Bi<sub>2</sub>I<sub>4</sub>O<sub>13</sub> (space group #19)
functional: MS2
unit-cell edge length a: 5.741 Å
cell length b: 12.337 Å
lattice constant c: 16.895 Å
lab value: a = 5.683, b = 12.394, c = 16.849 Å (163 K, diffraction, on the paper's own axes)

rock salt KH
functional: optB86b-vdW
unit-cell edge length a: 5.617 Å
lab value: a = 5.71 Å (rock salt)

nickel niobium oxide (NiNb<sub>2</sub>O<sub>6</sub>) (space group #60)
functional: RPBE
unit-cell edge length a: 14.279 Å
cell length b: 5.822 Å
lattice constant c: 5.089 Å
lab value: a = 14.032, b = 5.687, c = 5.033 Å (diffraction, on the paper's own axes)

cubic UO<sub>2</sub>
functional: GGA-PBE
unit-cell edge length a: 5.419 Å
lab value: a = 5.469 Å (fluorite type)

CeCo₃B₂ (space group No. 191)
functional: BEEF-vdW
unit-cell edge length a: 5.064 Å
lattice constant c: 3.024 Å
lab value: a = 5.061, c = 3.038 Å (diffraction)

calcite-type ZnCO<sub>3</sub>
functional: revTPSS
unit-cell edge length a: 4.675 Å
lattice constant c: 15.031 Å
lab value: a = 4.653, c = 15.025 Å (calcite type (smithsonite), 299 K, X-ray diffraction)

pyrite-type RhSe<sub>2</sub>
functional: GGA-PBE
unit-cell edge length a: 6.082 Å
lab value: a = 6.002 Å (pyrite, 66.7 at.% Se, X-ray powder diffraction)

cubic Laves phase LaRh<sub>2</sub>
functional: r²SCAN
unit-cell edge length a: 7.661 Å
lab value: a = 7.646 Å (C15, X-ray diffraction)